- trigonal Al₂Ga₆Se₇Te [P3m1], biaxially strained by -1% in the (101̄0) plane: DFT-LDA (remark: doubtful) electron effective mass 0.36 electron masses
- tetragonal MgO₂Zn [I4₁/amd], -0.5% [100] uniaxial strain: DFT (PBEsol) lowest optical phonon at the zone centre (negative if imaginary) 156.8 cm⁻¹, mean electronic relative permittivity 4.188, long-wavelength refractive index (mean over directions) 2.046
- W2MoS6, sheet, +4.8% uniaxial strain along a shortest lattice vector: PBE+rVV10L electron affinity 4.24 eV
- CsCl [Pm-3m], -1.5% biaxial strain in the (110) plane: DFT (PBE) volume 36.3 Å³ per atom; vs lab value: unstrained CsCl (Pm-3m): volume = 34.84 Å³/atom (diffraction)
- cubic Co₂FeSi [Fm3̄m]: r2SCAN meta-GGA mean Fermi velocity 8.560 10⁵ m/s, largest spin moment on one atom 3.097 μB; vs lab value: ordered moment = 2.6 μB (L2_1 full Heusler, for Fe, 300 K, XMCD at L2)
- orthorhombic ZrTiO₄ (zirconium titanate) [Cmmm], +3% axial strain along [001] at fixed cross-section: DFT-LDA computed band gap 2.06 eV; vs lab value: unstrained ZrTiO4 (alloy, Pbcn): band gap = 3.65 eV (diffuse reflectance at room temperature)
- tetragonal Ga₂Pd₂Sm [I4/mmm], biaxially strained by -1% in the (110) plane: LDA (VWN) magnetic moment 1.20 μB per atom
- orthorhombic CoW₅ [Cmmm], 7.5 GPa: DFT (PBEsol) density of states within about 0.2 eV of the Fermi level 0.909 states/eV per atom, spin polarisation near the Fermi level -18.61 %, largest spin moment on one atom 1.158 μB
- GdCuAl [P63/mmc]: PET-OMat-S (machine-learned potential) formation energy -0.37 eV per atom
- cubic indium phosphide [F4̄3m]: DFT (PBEsol) (remark: doubtful) mean electronic relative permittivity 12.41, long-wavelength refractive index (mean over directions) 3.522; vs lab value: electronic permittivity = 9.52 (300 K), refractive index = 3.41 (at the band gap energy)
- GeSiO4 [Cmmm], +2.4% biaxial strain in the (001) plane, other dimensions held: DFT (PBEsol) lowest optical phonon at the zone centre (negative if imaginary) 193.5 cm⁻¹, mean electronic relative permittivity 4.009
- trigonal SeTe₂Zn₃ [P3m1]: PET-OMat-S (machine-learned potential) elastic constant C44 19.09 GPa
- monoclinic As₂Br₂GaTa [Pm]: DFT-LDA (remark: doubtful) electron effective mass 0.90 electron masses
- orthorhombic Al₂CoPt₂ [Imm2]: DFT (PBEsol) formation energy -0.51 eV per atom
- trigonal CrRe₂ [P3̄m1], biaxially strained by -2.4% in the (101̄0) plane: DFT (PBE) volume 13.7 Å³ per atom
- Ga3AlN4 [Amm2], +2% uniaxial strain along [010]: DFT-LDA electron effective mass 0.20 electron masses